Computed values

According to PBEsol, Mg₇Sn (Fm3̄m) has a bulk modulus K of 40 GPa.
According to r²SCAN, Zn2PBr (I-42d) (remark: doubtful: two programs disagree under PBEsol) has a Δn (ne − no) of 0.043.
At the PET-MAD-S 1.6+D3(BJ) (machine-learned potential) level, Ba₂SrNBi (P4/mmm) shows an atomic volume of 31.3 Å3/atom.
At the LDA level, Ca₄GeP (P4/mmm) shows a formation enthalpy of -0.85 eV per atom.
According to PBEsol, KNaTeBr₆ (P312) ([112̄0] axis strained uniaxially by -0.5%) (remark: without LO-TO splitting) has a highest phonon wavenumber at q = 0 (without LO–TO splitting) of 199 1/cm.
According to rSCAN, Hf₂TiRh (P4/mmm) has a formation enthalpy of -0.46 eV per atom.
According to PBEsol, PtCd₂ (Cmcm) has a frequency of the lowest Γ-point optical mode (negative values denote imaginary frequencies) of 62.99 1/cm, an electron-phonon coupling strength λ of 0.295 and an electron mean free path (EMFP) at 300 K of 14.76 nm.
At the r²SCAN level, MgSiO3 (Ibam) (+3.38% shear strain between [001] and [010]) (remark: without LO-TO splitting) shows a highest phonon wavenumber at q = 0 (without LO–TO splitting) of 1123 1/cm. When unstrained MgSiO3 (R-3) is measured, the highest zone-centre phonon is 802 cm⁻¹ (powder, 293 K, Raman spectroscopy).